DFT results

Ta2Co in I4/mcm, -2% biaxial strain in the (001) plane by EAM (force field) => V/N 16 Å³ per atom [measured: unstrained Ta2Co (I4/mcm): volume = 15.49 Å³/atom (diffraction)]